Calculated properties

Within DFT-r2SCAN, Ca2Au6Sn (P-3m1) is found to have a magnetic moment of 0.00 μB/atom.

Within DFT-HSE06, Te<sub>4</sub>Zr (I4<sub>1</sub>/a) is found to have a calculated band gap of 1.12 eV.

AlB2-type BaGa<sub>2</sub> was studied in DFT-r2SCAN, where its bulk modulus equals 41 GPa.

AsCoHNd (P4/nmm) was studied in DFT-r2SCAN, where its volume equals 15.2 Å³/atom.

Antimony at the silicon position (Sb<sub>Si</sub>) in high-temperature BaO<sub>3</sub>Si was studied in the study of a defect (r2SCAN, against HSE06's band edges), where its defect's formation energy in mid-gap, under the growth that favours it equals 2.12 eV.

O<sub>7</sub>TiV<sub>2</sub> (Pa-3) was studied in DFT-HSE06, where its calculated least direct gap equals 3.45 eV.

ordered AlSb<sub>0.125</sub>As<sub>0.875</sub> (F-43m) was studied in r2SCAN+rVV10, where its density equals 3.81 g/cm³, its energy above competing phases equals 20 meV/atom and its cohesive energy equals 3.93 eV/atom.

FeSiV (Ima2) (spin-paired calculation) was studied in DFT-r2SCAN, where its volume equals 11.8 Å³/atom.

BaCoO2 (P3121) was studied in r2SCAN+U, where its density equals 5.63 g/cm³ and its energy above competing phases equals -2 meV/atom.

AsLaO<sub>3</sub> (P2<sub>1</sub>/m) was studied in r2SCAN+rVV10, where its magnetic moment equals 0.00 μB/atom.

Ag<sub>2</sub>GeMgTe<sub>4</sub> (I-4) was studied in DFT-r2SCAN, where its shear modulus equals 14 GPa and its Young's modulus equals 37 GPa.

Within DFT-r2SCAN, Mg4Al3Cr4AsS16 (P2/m) is found to have a largest atomic moment of 2.76 μB, a magnetisation of 0.00 T and a lead of parallel spins over the best other order of -10 meV per magnetic atom.

Cr<sub>3</sub>NNb<sub>3</sub> (Fd-3m) was studied in DFT-r2SCAN, where its formation energy equals -0.34 eV/atom.

MgSnP2 (I-42d) was studied in DFT-HSE06, where its calculated least direct gap equals 2.10 eV and its calculated band gap with spin-orbit coupling equals 2.09 eV.

orthorhombic SiAs2 (Pbam) was studied in the Wannier-Mott model (on r2SCAN's masses and permittivity) (remark: by the Wannier-Mott model), where its calculated binding energy of the exciton that the optical gap counts equals 0.03 eV.

A neutral Cd vacancy in AgCd2GaSe2S2 (Cm) was studied in r2SCAN+rVV10, where its change of the net moment by a vacancy equals 0.33 μB.

In experiments on Co3Nb (phase not stated), the formation enthalpy is -14.1 kcal/mol (298 K). Within DFT-r2SCAN, γ′-Co<sub>3</sub>Nb (spin-paired calculation) is found to have a formation energy of 0.02 eV/atom.

wurtz-stannite AgCd<sub>2</sub>GaS<sub>4</sub> was studied in the study of doping limits (r2SCAN, against HSE06's band edges), where its n-type doping limit below the conduction-band bottom equals 0.25 eV, its p-type doping limit above the valence-band top equals 0.70 eV and its lower doping limit equals 0.25 eV.

inverse trirutile Cr<sub>2</sub>O<sub>6</sub>Te was studied in r2SCAN+U+rVV10, where its shear modulus equals 116 GPa and its Young's modulus equals 296 GPa.

O<sub>7</sub>Sb<sub>3</sub>Ta (C222<sub>1</sub>) was studied in HSE06 with spin-orbit coupling where it matters, over all directions, where its electron effective mass equals 0.76 m_e.

In the lab, Na6Se7Si2 (C2/c) shows a volume of 25.80 Å³/atom (diffraction). Within r2SCAN+rVV10, Na<sub>6</sub>Se<sub>7</sub>Si<sub>2</sub> (C2/c) is found to have a volume of 25.1 Å³/atom.

Within DFT-r2SCAN, the (110) face of FeMn<sub>2</sub> (I4/mmm) is found to have a surface energy of 1.83 J/m2.

CaNb2O4 (Pbcm) was studied in DFT-r2SCAN, where its formation energy equals -2.93 eV/atom.

Measurements on MgGa2O4 (spinel, Fd-3m) find a density of 5.298 g/cm³ (X-ray density). inverse spinel MgGa2O4 (Imma) was studied in DFT-HSE06, where its calculated least direct gap equals 4.55 eV, its density equals 5.35 g/cm³ and its energy above competing phases equals 6 meV/atom.